First-principles data

Ta3Nb3As3Sb2P (space group C2), -1.5% biaxial strain in the (001) plane / PET-MAD-S 1.6+D3(BJ) (machine-learned potential) / average volume per atom: 17.7 Å³/atom
L12 TiPt₃, under uniaxial strain of +1% in the [111] direction / optB86b-vdW / average volume per atom: 15.2 Å³/atom; vs measured: unstrained TiPt3 (Pm-3m): volume 14.80 Å³/atom (diffraction)
triclinic Mo₄W (space group P1̄) / r2SCAN meta-GGA / calculated electronic band gap: 0.00 eV
rhombohedral Nb₂W₃Al (space group R3̄m), with the lattice vectors of Nb₂V₃Al / HSE12s / calculated electronic band gap: 0.00 eV
tetragonal HfV₂N (space group P4/nmm) / DFT (PBEsol) / lowest optical-branch frequency at the BZ center (negative for an imaginary mode): 89.87 cm-1
orthorhombic Cr₂AlB₂ (space group Cmmm) / DFT-LDA / calculated electronic band gap: 0.00 eV
tetragonal Zr₃MoCu₂ (space group P4/mmm) / r2SCAN meta-GGA / ρ × λ parallel to the c axis: 14.17 10⁻¹⁶ Ω m²
monoclinic Sr₄HfPbO₈ (space group P2/m), [001]–[010] shear strain: +6.75% / r2SCAN meta-GGA / lowest optical-branch frequency at the BZ center (negative for an imaginary mode): 22.86 cm-1 / average high-frequency dielectric constant: 3.974 / static refractive index n(0) averaged over directions: 1.994